{"formula": "LiNbO3-type ZnGeO3", "xc": "r2SCAN+D3(BJ)-ATM", "εs": 17.7}
{"formula": "Ga2Al4PNAs4", "sg": "Cm", "case": "+1.5% shear strain between [001] and [010]", "xc": "r2SCAN", "remark": "without LO-TO splitting", "highest-frequency Γ mode without LO–TO splitting [cm⁻¹]": 617}
{"formula": "RbLiHgF6", "sg": "P312", "xc": "HSEsol", "remark": "without LO-TO splitting", "highest-frequency Γ mode without LO–TO splitting [cm⁻¹]": 485}
{"formula": "orthorhombic Ag2PS3", "sg": "Imm2", "xc": "SG4", "atomic volume [A^3/atom]": 20.4, "experimental value": "Ag2PS3 (P212121): volume 20.21 Å³/atom (diffraction)"}
{"formula": "tetragonal KHI2", "sg": "I4/mcm", "case": "-1.5% biaxial strain in the (001) plane", "xc": "WC", "calculated smallest valence-to-conduction band gap at the same k-point [eV]": 3.777}
{"formula": "trigonal ordered Sn0.75Ge0.25S0.5Se1.5", "sg": "P3m1", "case": "-2.4% uniaxial strain along [1-100]", "xc": "HSE06+D3(BJ)", "calculated VBM–CBM gap [eV]": 0.47}
{"formula": "tetragonal SrIrSn", "sg": "P4/nmm", "xc": "BEEF-vdW", "E_f [eV/atom]": -0.47}
{"formula": "tetragonal WNi2Al3", "sg": "P4/mmm", "xc": "PBEsol", "atomic volume [A^3/atom]": 12.8}
{"formula": "cubic Mg2ScNbO6", "sg": "Fm-3m", "xc": "BEEF-vdW", "remark": "doubtful", "mh* (harmonic average over directions) [m_e]": 1.656}
{"formula": "rhombohedral ordered In0.2Al0.8P0.4Sb0.6", "sg": "R3m", "xc": "PBEsol", "Hill shear modulus [GPa]": 28.85, "VRH-averaged elastic modulus E [GPa]": 74.28, "elastic constant C11 [GPa]": 97.85, "elastic constant C12 [GPa]": 38.86, "elastic constant C13 [GPa]": 33.24, "elastic constant C33 [GPa]": 119.0}
{"formula": "B2Al4N5P", "sg": "P3m1", "xc": "PBEsol", "remark": "without LO-TO splitting", "highest-frequency Γ mode without LO–TO splitting [cm⁻¹]": 1100}
{"formula": "orthorhombic Ag2TiSTe2", "sg": "Cmc21", "xc": "r2SCAN", "remark": "doubtful: the gap is so narrow that the bands may be inverted", "me* [m_e]": 0.84}
{"formula": "cubic Ca4H7F", "sg": "P-43m", "xc": "r2SCAN", "incompressibility [GPa]": 50}
{"formula": "tetragonal TiAl2Si", "sg": "I4/mmm", "xc": "SevenNet-l3i5 (machine-learned potential)", "elastic constant C44 [GPa]": 32.26, "ν_VRH": 0.372, "polycrystalline longitudinal sound velocity [km s⁻¹]": 6.459, "aggregate shear-wave velocity VS [km s⁻¹]": 2.917, "θD from elastic constants [K]": 395.9}
{"formula": "trigonal TaReS3Te", "sg": "P3m1", "xc": "rVV10", "remark": "without LO-TO splitting", "highest-frequency Γ mode without LO–TO splitting [cm⁻¹]": 371}
{"formula": "tetragonal ordered PbSe0.5S0.5", "sg": "P4/mmm", "xc": "HSE06", "remark": "doubtful: it includes the strain energy of another functional's geometry", "enthalpy of mixing ΔH_mix from the Fm-3m end members PbSe and PbS [meV atom⁻¹]": 13.51}
{"formula": "monoclinic CsHF", "sg": "C2/m", "case": "+1.5% uniaxial strain along [100]", "xc": "PBEsol", "calculated smallest valence-to-conduction band gap at the same k-point [eV]": 5.636}
{"formula": "monoclinic TaCoRh", "sg": "C2/m", "xc": "PET-OMat-S (machine-learned potential)", "E_f [eV/atom]": -0.36}
{"formula": "MgZn3S4", "sg": "P-43m", "case": "-3% biaxial strain in the (001) plane", "xc": "evGW0@PBEsol", "calculated VBM–CBM gap [eV]": 3.78, "experimental value": "Zn0.75Mg0.25S (alloy, P63mc): band gap 3.95 eV (film, 300 K, optical transmission)"}
{"formula": "trigonal ordered CrS1.5Se0.5", "sg": "P3m1", "case": "at 8 GPa", "xc": "LDA", "min. optical phonon freq. at Γ (imag. as negative) [cm⁻¹]": 60.55}
{"formula": "tetragonal FeRh3Al2", "sg": "P4/mmm", "case": "-3% uniaxial strain along [100]", "xc": "PBEsol", "atomic volume [A^3/atom]": 12.9}
{"formula": "tetragonal ordered Mg0.75Zn0.25Pt", "sg": "I4/mmm", "xc": "HSE06", "calculated VBM–CBM gap [eV]": 0.00}
{"formula": "monoclinic K3In2I5", "sg": "C2/m", "xc": "LDA", "E_f [eV/atom]": -1.37}
{"formula": "cubic MnCo2Al", "sg": "Fm-3m", "case": "+1.2% biaxial strain in the (111) plane", "xc": "r2SCAN", "atomic volume [A^3/atom]": 11.6}
{"formula": "tetragonal PtZnAg2", "sg": "P4mm", "case": "on the lattice of PtAuAg2", "xc": "PBEsol", "electronic density of states near the Fermi level (within about 0.2 eV) [states/eV per atom]": 0.290, "average Fermi velocity [10⁵ m/s]": 10.19, "direction-averaged Drude plasma frequency [eV]": 7.230, "intraband plasma energy for polarisation parallel to the basal plane [eV]": 7.232, "intraband plasma frequency ωp (E ∥ c) [eV]": 7.228, "direction-averaged ρλ [10⁻¹⁶ Ω m²]": 10.05}
{"formula": "tetragonal Y4Ge2N", "sg": "I4/mmm", "xc": "PET-OMAD-S (machine-learned potential)", "E_f [eV/atom]": -1.12}
{"formula": "tetragonal ZrRuIrIn", "sg": "I-4m2", "xc": "HSE06", "electronic density of states near the Fermi level (within about 0.4 eV) [states/eV per atom]": 0.116}
{"formula": "CaN6", "sg": "P21/m", "xc": "PET-OMat-S (machine-learned potential)", "atomic volume [A^3/atom]": 14.7}
{"formula": "hexagonal CuTaSn", "sg": "P63/mmc", "xc": "SCAN", "electronic density of states near the Fermi level (within about 0.2 eV) [states/eV per atom]": 0.778}
{"formula": "BaN2", "sg": "C2/c", "xc": "HSE06", "E_f [eV/atom]": -0.40, "experimental value": "formation enthalpy -172 kJ/mol"}
{"formula": "L10 NiPt", "xc": "AM05", "electronic density of states near the Fermi level (within about 0.2 eV) [states/eV per atom]": 1.588, "average Fermi velocity [10⁵ m/s]": 3.188, "spin polarization P close to the Fermi level [%]": -46.59, "maximum site-projected spin moment [μB]": 0.707, "experimental value": "Ni0.5Pt0.5 (alloy, Fm-3m): ordered moment 0.28 μB (for Ni, magnetic diffuse neutron scattering)"}
{"formula": "trigonal Sn2PbSi", "sg": "P3m1", "case": "at 3 GPa", "xc": "BEEF-vdW", "electronic density of states near the Fermi level (within about 0.2 eV) [states/eV per atom]": 0.220}